Simulation summary

GW (G0W0 from LDA) gives rhombohedral TiBaO3 [R3m] a calculated bandgap of 3.98 eV. Experimentally, TiBaO3 (P4mm) has a band gap of 3.3 eV (n-type).

PET-MAD-S 1.6 (machine-learned potential) predicts that Mo2WN3 [P63/mmc] has an incompressibility of 308 GPa.

DFT (PBEsol) gives In4Sb3P [P-43m] (under uniaxial strain of +1.5% in the [110] direction) an energy difference ΔE with respect to the unstrained lattice of 1.295 meV atom⁻¹ and a uniaxial tensile stress (negative in compression) of 0.873 GPa.

DFT (PBEsol) gives Mg6TeSO12 [R-3] a conduction-band effective mass of 0.45 m_e.

DFT (PBEsol) predicts that Cs2FCl [R-3m] ((0001) biaxial strain, ε = -1.2%) has a V/N of 32.3 Å3/atom.

DFT (PBE) predicts that 2H delafossite CuGaO2 (external pressure of 3 GPa) has a unit-cell edge length a of 2.995 Å, a c-axis length of 11.54 Å, a density of 6.124 g/cm3, a nearest-neighbor distance averaged over all atoms of 1.900 Å and a ⟨d⟩ from the Ga site to its 6 NNs of 2.008 Å. As measured, CuGaO2 (R-3m) at ambient pressure has a density of 6.034 g/cm³ (X-ray).

DFT (PBE) gives AgW4 [Fmmm] a V/N of 16.4 Å3/atom.

DFT (PBEsol) predicts that Mn3Pt [Pm-3m] (remark: not the ground state) has a C44 of 249.1 GPa, a largest local magnetic moment (spin contribution) of 0.567 μ_B, a Poisson's ratio (Hill) of 0.229, an isotropic aggregate VP of 6.542 km/s, a transverse sound velocity vt of the polycrystalline aggregate of 3.878 km/s and a Debye temperature (elastic) of 565.2 K. In experiments on Mn3Pt (Pm-3m), the ordered moment is 3 μB (for Mn, give or take 0.3, at 77 K, by neutron diffraction, on a powder).

PET-OMat-S (machine-learned potential) gives Ni2PtCoSi4 [Pm] ((010) biaxial strain, ε = +1%) a V/N of 12.9 Å3/atom.

DFT (PBEsol) gives Nb3W4Ta [Cmmm] a calculated bandgap of 0.00 eV.

DFT (PBEsol) gives Zn4MgO5 [C2/m] a conduction-band effective mass of 0.22 m_e.

PBE0@PBE predicts that Mo2ZrO8 [P-3m1] has a calculated minimum vertical band gap of 5.689 eV.